[DFT-PBEsol] Ti4AuIn3 (P4/mmm): cell volume per atom = 17.9 A^3/atom
[DFT-r2SCAN] MnFeCoSn (Pmmm), on the lattice of MnCoRuSn: magnetization M = 1.85 μ_B/atom; vs experimental value: unstrained MnFeCoSn (alloy, F-43m): saturation moment per atom 1.01 μB (SQUID magnetometry)
[DFT-PBEsol] Sr4CdHgAs4 (Cm, monoclinic) (remark: without LO-TO splitting): highest Γ-point phonon frequency = 182 cm-1
[PET-OMAD-S (machine-learned potential)] Ru3Rh (Pm-3m, cubic): S-wave velocity of the polycrystalline material = 4.077 km/s, Debye temperature Θ_D from the average sound velocity = 566.1 K
[mBEEF] La2RhPd (P4/mmm, tetragonal): heat of formation = -0.80 eV/atom
[DFT-PBEsol] Sr2Sc (R-3m, rhombohedral): product of resistivity and electron mean free path, averaged over directions = 19.76 10⁻¹⁶ Ω m², in-plane ρλ product = 19.98 10⁻¹⁶ Ω m², ρ_0λ along c = 19.34 10⁻¹⁶ Ω m², ν_H = 0.318, polycrystalline longitudinal sound velocity = 3.012 km/s, S-wave velocity of the polycrystalline material = 1.556 km/s
[r2SCAN+D3(BJ)-ATM] L21 HfPd2In: density of states within about 0.2 eV of the Fermi energy = 0.548 states/eV per atom, average v_F = 4.880 10⁵ m/s
[r2SCAN+SOC] Zn3Ag (Cmmm, orthorhombic): cell volume per atom = 14.9 A^3/atom